Simulation summary

Within DFT (r2SCAN), ordered Hg0.25Cd0.75O in Pmn21 is found to have a volumetric mass density of 7.54 g/cm³, a decomposition energy (negative if stable) of 111 meV/atom and an atomisation energy per atom of 2.81 eV atom⁻¹.

Within DFT (r2SCAN), Th3Si2 in P4/mbm is found to have a computed bandgap of 0.00 eV.

PbO2 in Pnma (pH: 7) was studied in a Pourbaix diagram (r2SCAN, with tabulated energies of ions and oxides), where its thermodynamic driving force for aqueous decomposition at pH 7 and a potential of 1.23 V equals 0.06 eV atom⁻¹, its dissolved plus gaseous atom fraction on an O- and H-free basis (pH = 7, E = 1.23 V) equals 100 % and its volume ratio of oxygen-containing solid products to the parent phase at pH 7 and 1.23 V equals 0.0.

Within DFT (r2SCAN), Y4O4S3 in Amm2 is found to have a magnetic moment per atom of 0.00 μ_B/atom.

Sm2Te3 in Pnma (start: r²SCAN) was studied in G0W0@r2SCAN (remark: 4f levels left out), where its minimum direct gap from r²SCAN-based G₀W₀ equals 0.77 eV and its difference between the direct and fundamental band gaps (G0W0 from r2SCAN) equals 0.00 eV. When it is measured, the band gap is 0.7 eV.

Within DFT (r2SCAN), W2Hf in I4/mmm is found to have a shear modulus G of 81 GPa and an elastic modulus of 216 GPa.

a V6Si5(121) slab in Ibam was studied in DFT (PBEsol), where its specific surface energy equals 2.48 J m-2.

Within DFT (r2SCAN), a Sc4Te4Se(001) slab in C2/m is found to have a specific surface energy of 0.29 J m-2.

a Co2HoSi2(104) slab in I4/mmm (ISPIN = 1) was studied in DFT (r2SCAN), where its specific surface energy equals 2.04 J m-2.

The (110) surface of MgIn2Te4 in I-4 was studied in the study of adsorption in HSE06 (starting from r2SCAN's structures), where its E_ads(H) from HSE06 equals 0.58 eV.

Pb3SrS4 in R-3m was studied in G0W0@r2SCAN (with r2SCAN's spin-orbit coupling added), where its computed E_g^dir (G0W0+SOC) equals 1.19 eV and its computed energy of the minimum direct gap above E_g in G₀W₀ with SO coupling equals 0.00 eV.

Sr3P4 in Fdd2 was studied in DFT (r2SCAN), where its volumetric mass density equals 3.52 g/cm³, its decomposition energy (negative if stable) equals -17 meV/atom and its atomisation energy per atom equals 3.86 eV atom⁻¹.

V4Mg2O9 in C2/c was studied in DFT (r2SCAN), where its maximum atomic magnetic moment μ_max equals 1.19 Bohr magnetons, its saturation magnetisation μ_0M_s equals 0.47 T and its FM stabilisation energy against the most favourable competing order equals 16 meV per magnetic atom.

MgAg6F12 in R-3 was studied in r2SCAN+rVV10, where its formation energy from the elements equals -1.69 eV atom⁻¹.

MgLiRbO2 in C2/m was studied in DFT (r2SCAN), where its volumetric mass density equals 3.56 g/cm³, its decomposition energy (negative if stable) equals 3 meV/atom and its atomisation energy per atom equals 4.04 eV atom⁻¹.

The (100) surface of Gd3HgC in Pm-3m was studied in DFT (r2SCAN), where its r2SCAN molecular adsorption energy of NH3 equals -0.69 eV.

MoNi2Rh in Pmm2 was studied in DFT (r2SCAN), where its volumetric mass density equals 10.50 g/cm³, its decomposition energy (negative if stable) equals 32 meV/atom, its atomisation energy per atom equals 5.20 eV atom⁻¹ and its N(E_F) equals 0.69 per eV per atom.

Within r2SCAN, against HSE06's band edges, a N dopant on an O site in forsterite (Mg2SiO4) is found to have a donor ionization energy of 5.59 eV, an acceptor ionization energy of 2.88 eV, a classical capture barrier of 1.31 eV and an E_peak of the acceptor emission of 2.56 eV.

Within r2SCAN+rVV10, Ga15WSi8Te8 in C2 is found to have a formation energy from the elements of -0.06 eV atom⁻¹.

Within TDDFT on the F centre (PBE0, in an embedded cluster), Ca4Al6O12S in I-43m is found to have an average TD-DFT excitation energy of the F-center absorption band of 2.76 eV, a TDDFT transition energy of the lowest F-center sub-band of 2.761 eV and a F-center band splitting (TDDFT) of 0.00 eV.

The (211) surface of Co2GaSn in Fm-3m was studied in DFT (r2SCAN), where its specific surface energy equals 1.26 J m-2.

hexagonal GeSb2Te4 in R-3m was studied in r2SCAN+U+rVV10, where its formation energy from the elements equals -0.10 eV atom⁻¹. When it is measured, the formation enthalpy is -79.14 kJ/mol (layered tetradymite-like, 298 K, silver-saturated, extrapolated from 455-505 K, EMF of galvanic cells).

Within r2SCAN+rVV10, the (101) surface of In2GeTe in I-42d (remark: may be polar) is found to have a specific surface energy of 0.68 J m-2.

a Ru13Mn3(122) slab in Amm2 was studied in DFT (r2SCAN), where its specific surface energy equals 2.62 J m-2.